ZrTi2Pd5 (space group P4/mmm) | GGA-PBEsol | V/N: 15.7 Å^3/atom
Lu2Mn2O3Se2 (space group I4/mmm) | GGA-PBEsol (remark: not the ground state) | E_form: -2.00 eV atom⁻¹
LaIrSi (space group P213), at 1 GPa | r²SCAN | DOS near EF (about ±0.4 eV): 0.353 states/eV per atom
In2PAs (space group P-3m1), P-3m1 ordered phase, 12% dissimilar pairs | GGA-PBEsol | V/N: 21.8 Å^3/atom
8H-ZnS (space group P63mc), P63mc before relaxation | CAM-B3LYP | calculated band gap: 6.05 eV; vs expt.: band gap = 3.83 eV (8H)
Sr2AlNbO6 (space group P4/mmm), under uniaxial strain of +1% in the [001] direction | LDA | calculated minimum direct band gap: 1.233 eV
B7AlAs2Sb6 (space group Pm) | PET-MAD-S 1.6 (machine-learned potential) | V/N: 18.1 Å^3/atom
Co4Pd4PtRu4 (space group I4/m) | BEEF-vdW (remark: doubtful: it includes the strain energy of another functional's geometry) | E_form: 0.19 eV atom⁻¹
AuCu2Mg (space group I-4m2) | GGA-PBEsol | minimum optical phonon frequency ω_min at the Γ point (imaginary modes negative): 106.7 1/cm
3R-AgInO2, -2% biaxial strain parallel to (11-20) | HSE | calculated minimum direct band gap: 2.706 eV | strain-induced change in total energy: 10.44 meV/atom | ⟨σ∥⟩ (tension positive): -5.577 GPa; vs expt.: unstrained AgInO2 (3-layer polytype, R-3m): smallest direct gap = 3.0 eV (powder, diffuse reflectance)
ZnTiN2 (space group I41/amd) | GGA-PBEsol | V/N: 9.7 Å^3/atom
YPdAu4 (space group R3m) | HISS | calculated band gap: 0.00 eV
Mg2HgBeTe4 (space group P3m1) | LDA (VWN) | harmonic mean of the directional hole effective masses: 0.204 m_0
Sc2O2Se (space group P-3m1) | SevenNet-l3i5 (machine-learned potential) | bulk modulus B: 106 GPa
ScGaWO6 (space group P-31c) | GGA-PBEsol (remark: doubtful) | harmonic mean of the directional hole effective masses: 2.819 m_0
La2NiO4 (space group I4/mmm), +3.6% shear strain between [100] and [001] | r²SCAN (remark: not the ground state) | magnetic moment: 0.28 μB/atom
ZrNi4Sb (space group F-43m), +2.4% biaxial strain parallel to (001) | HSE | DOS near EF (about ±0.2 eV): 0.137 states/eV per atom | spin polarisation near the Fermi level: -8.82 % | largest atomic spin magnetic moment: 0.476 μ_B
K2SCl4Br2 (space group I4/mmm) | GGA-PBEsol | low-frequency dielectric constant: 11.6
Cu3AuSn6 (space group R-3m), -1% uniaxial strain along [0001] | r²SCAN | DOS near EF (about ±0.2 eV): 0.382 states/eV per atom | strain-induced change in total energy: 0.560 meV/atom | uniaxial stress (tension positive): -0.851 GPa
Pd4CoNiIn6 (space group I4/mmm) | GGA-PBEsol (remark: without LO-TO splitting) | highest phonon wavenumber at q = 0 (without LO–TO splitting): 189 1/cm
PbGe2Si5 (space group Pmm2) | PET-OMAD-S (machine-learned potential) | E_form: 0.16 eV atom⁻¹
Co3BSn (space group Pm-3m), [001]–[110] shear strain: +0.75% | GGA-PBEsol | DOS near EF (about ±0.2 eV): 0.670 states/eV per atom | strain-induced change in total energy: 0.136 meV/atom | shear stress: 0.529 GPa
Rb2TaNbO6 (space group Imm2) | TASK | conduction-band effective mass: 0.61 m_0
MgCu2SiS4 (space group Pmn21), +1.5% biaxial strain in the (100) plane | HSE | lattice parameter a: 7.459 angstrom | b-axis lattice constant: 6.562 angstrom | cell length c: 6.288 angstrom | crystallographic density Dx: 3.321 g/cm3 | average nearest-neighbor distance: 2.227 angstrom | min. Mg–1NN distance: 2.443 angstrom; vs expt.: MgCu2SiS4 (Pmn21): a = 7.563, b = 6.448, c = 6.179 Å (single crystal, single-crystal X-ray diffraction, on the paper's own axes); unstrained MgCu2SiS4 (orthorhombic, Pmn21): density = 3.392 g/cm³ (from X-ray cell)
Mg2Hg3Zn2S7 (space group R3m) | r²SCAN | conduction-band effective mass: 0.15 m_0
Heusler MnIr2Ga | r²SCAN | DOS near EF (about ±0.2 eV): 0.581 states/eV per atom | avg. Fermi velocity vF: 3.489 10⁵ m/s | spin polarisation near the Fermi level: 85.95 % | Voigt–Reuss–Hill shear modulus: 103.0 GPa | VRH-averaged elastic modulus E: 270.1 GPa | elastic stiffness coefficient c11: 326.7 GPa
Y2Ag2MgGa2 (space group P1), ordered P1 structure | PET-OMat-S (machine-learned potential) | E_form: -0.37 eV atom⁻¹
NaAg2YCl6 (space group R3) | r²SCAN (remark: doubtful) | harmonic mean of the directional hole effective masses: 2.125 m_0
LaAu2Cu2 (space group I4/mmm) | HSE | calculated band gap: 0.00 eV
Ce2CuO4 (space group I4/mmm) | GGA-PBEsol | DOS near EF (about ±0.2 eV): 1.330 states/eV per atom | spin polarisation near the Fermi level: 80.88 % | largest atomic spin magnetic moment: 0.623 μ_B
AlB7P6As2 (space group P3m1) | GGA-PBEsol | calculated band gap: 0.00 eV
LiNbO3-type MgTiO3 (space group R3c), under uniaxial strain of +2.25% in the [1-100] direction | HSE (remark: doubtful) | conduction-band effective mass: 1.72 m_0